DFT results

Formula & Space group & experimental value & Method & V/N [Å^3/atom] \\
\hline
BaLa$_{2}$ZnS$_{5}$ & I4/mcm & volume = 24.20 Å³/atom (diffraction) & r2SCAN & 24.4 \\
CaPbTi$_{2}$O$_{6}$ & Cmc2$_{1}$ & - & r2SCAN & 11.9 \\
Ba$_{3}$SrSn$_{3}$Si & Cm & - & PBEsol & 35.1 \\
Li$_{2}$GeTe$_{3}$ & Imm2 & - & HSE06 & 30.2 \\
K2PdH8F12 & P-1 & - & r2SCAN+rVV10 & 11.9 \\
KLiMoO4 & P1 & - & r2SCAN & 18.7 \\
KTlC$_{4}$ & P$\bar{3}$m1 & - & r2SCAN & 19.1 \\
ScSCl & Pmmn & - & rev-vdW-DF2 & 22.9 \\
LiCuF$_{4}$ & Cmmm & - & HSE06 & 10.8 \\
ScAlGeH & P4/nmm & - & r2SCAN & 13.9 \\
NaTaTe2 & P63/mmc & - & r2SCAN+rVV10 & 24.8 \\
Cs$_{2}$SnGeCl$_{6}$ & R3m & - & r2SCAN+rVV10 & 32.3 \\
Lu2Cu2SeS3 & P3m1 & - & r2SCAN & 20.0 \\
MgGa$_{2}$P$_{4}$ & I$\bar{4}$2m & - & r2SCAN+rVV10 & 20.4 \\
shandite-type Ni$_{3}$Tl$_{2}$S$_{2}$ & - & - & r2SCAN & 17.3 \\
In2Sn3Te4 & P-3m1 & - & r2SCAN & 32.1 \\